Calculated properties

With PET-MAD-S 1.6 (machine-learned potential), we obtain for Li₄AuF₅ (space group R3̄m) a volume of 9.3 Å3/atom.
With SevenNet-0+D3(BJ) (machine-learned potential), we obtain for ordered Ba₀.₅Sr₀.₅TiO₃ (space group P4mm) an E_f of -3.25 eV per atom.
Calculations on In₇P₃Sb₄ (space group R3m) with PW91 yield a volume of 32.4 Å3/atom.
Calculations on LaYAlGaO₆ (space group R3) (under biaxial strain of +1.5% in the (0001) plane) with GGA-PBE yield a volume of 11.6 Å3/atom.
With PET-OMAD-S (machine-learned potential), we obtain for ordered In₀.₇₅Ga₀.₂₅P₀.₅As₀.₅ (space group Cm) (+4.5% biaxial strain parallel to (001), zero out-of-plane strain) an energy relative to the unstrained structure of 41.15 meV per atom and an average in-plane normal stress (+ tensile, − compressive) of 5.208 GPa.
Calculations on In₄NPAs₂ (space group I4̄) with MACE-MPA-0+D3(BJ) (machine-learned potential) yield a volume of 23.8 Å3/atom.
With GGA-PBEsol, we obtain for Cu₂CdTiTe₄ (space group I4̄2m) (under uniaxial strain of -0.5% in the [110] direction) a calculated electronic band gap of 0.24 eV.
Calculations on CdMnTe₂ (space group Cm) (under biaxial strain of +0.75% in the (001) plane) with PBEsol0 yield a net magnetic moment μ of 0.00 μB per atom.
With MACE-MPA-0 (machine-learned potential), we obtain for AgNi₂Al (space group P3m1) (-3.6% biaxial strain parallel to (101̄0), zero out-of-plane strain) an energy relative to the unstrained structure of 39.05 meV per atom and an average in-plane normal stress (+ tensile, − compressive) of -14.14 GPa.
With optB86b-vdW, we obtain for HfZr₂O₆ (space group P3̄m1) (at 4 GPa) a harmonic mean of the directional hole effective masses of 0.714 m₀.
Calculations on hcp lanthanum metal (under biaxial strain of +0.8% in the (0001) plane) with LDA yield a density of electronic states g(E) within roughly 0.2 eV on either side of the Fermi level of 1.783 states/eV per atom, an avg. Fermi velocity vF of 3.828 10⁵ m/s, an energy relative to the unstrained structure of 0.611 meV per atom and an average in-plane normal stress (+ tensile, − compressive) of 0.352 GPa.
With HSEsol, we obtain for a two-dimensional structure of BiSbTe₃ (+1.6% in-plane biaxial strain) a calculated electronic band gap of 0.98 eV.
With PBE+D3(BJ), we obtain for AlBiO₄ (space group P3₁21) a calculated minimum direct band gap of 1.296 eV.
Calculations on Mg3PAs (space group Pmm2) with PET-OMat-S (machine-learned potential) yield a minimum optical phonon frequency ω_min at the Γ point (imaginary modes negative) of 101.3 cm-1.
With WC, we obtain for CaF2-type cobalt disilicide (under biaxial strain of -4.5% in the (001) plane) a density of electronic states g(E) within roughly 0.2 eV on either side of the Fermi level of 0.348 states/eV per atom and an avg. Fermi velocity vF of 6.975 10⁵ m/s.
With PET-MAD-S 1.6 (machine-learned potential), we obtain for magnesium tin nitride (MgSnN₂) (space group P3m1) a volume of 14.1 Å3/atom.
Calculations on 3C-gallium monophosphide with optB88-vdW yield a VRH shear modulus G of 50.04 GPa, an aggregate Young's modulus Y (VRH) of 123.1 GPa, a single-crystal elastic constant C11 of 123.3 GPa, a single-crystal elastic constant C12 of 52.42 GPa and a single-crystal elastic constant C44 of 63.03 GPa. In experiments on it, the shear modulus is 56.5 GPa, the Young's modulus is 142.9 GPa (zincblende, isotropic polycrystal average), the C11 is 140.5 GPa (quoted from Yogurtcu et al. 1981), the C12 is 62.1 GPa (298 K) and the C44 is 70.3 GPa (298 K).
Calculations on Ag4AsF (space group R-3m) with GGA-PBEsol yield an E_f of -0.19 eV per atom.
With LDA, we obtain for Sb2Te3 (space group R-3m) a volume of 30.5 Å3/atom. Measurements on Sb2Te3 (R-3m) find a volume of 31.24 Å³/atom (diffraction).
With r²SCAN+D4, we obtain for monoclinic indium(II) selenide (space group C2/m) a calculated electronic band gap of 1.40 eV. In the lab, InSe (γ, R3m) shows a band gap of 1.26 eV (single crystal, 300 K, direct).
With vdW-DF-cx, we obtain for ZrWGa6 (space group C2/m) (-1% biaxial strain in the (010) plane) a calculated electronic band gap of 0.00 eV.
Calculations on HfTaMoC₃ (space group C2/c) with WC yield a density of electronic states g(E) within roughly 0.4 eV on either side of the Fermi level of 0.399 states/eV per atom.
With PET-OMat-S (machine-learned potential), we obtain for full-Heusler NbFe2Al (space group Fm-3m) (+0.75% biaxial strain in the (001) plane) an energy relative to the unstrained structure of 1.972 meV per atom and an average in-plane normal stress (+ tensile, − compressive) of 3.214 GPa.
Calculations on V6CN5 (space group P2/m) (-1% biaxial strain in the (001) plane) with r²SCAN yield a volume of 8.6 Å3/atom.
With WC, we obtain for ordered Mg₀.₂Zn₀.₈O (space group I4̄m2) (remark: doubtful: it includes the strain energy of another functional's geometry) an E_f of -1.88 eV per atom.
Calculations on MnFeNi₆ (space group Cmmm) (under biaxial strain of +3% in the (001) plane) with r²SCAN+rVV10 yield a net magnetic moment μ of 1.36 μB per atom.
Calculations on ordered Sn₀.₅Si₀.₅Se₂ (space group C2) with GGA-PBEsol yield an E_f of -0.25 eV per atom.
With MACE-MPA-0 (machine-learned potential), we obtain for TiReFeCo (space group P4mm) (remark: doubtful: it relaxed to a cell whose proportions differ from the given one's by over 8%) an E_f of -0.05 eV per atom.
With GGA-PBE, we obtain for Sr₃HfSnO₇ (space group I4mm) (remark: doubtful: it includes the strain energy of another functional's geometry) an E_f of -2.75 eV per atom.
With GGA-PBEsol, we obtain for ordered Cd₀.₂₅Zn₀.₇₅O (space group R3m) (under biaxial strain of -0.75% in the (0001) plane) a (0001) out-of-plane strain of 0.641 %.
Calculations on BaPbSn₂O₆ (space group P4/mmm) with GGA-PBEsol yield a volume of 13.8 Å3/atom.
Calculations on VNiSi (space group F-43m) with GGA-PBEsol yield a θD from the mean sound velocity of 526.4 K.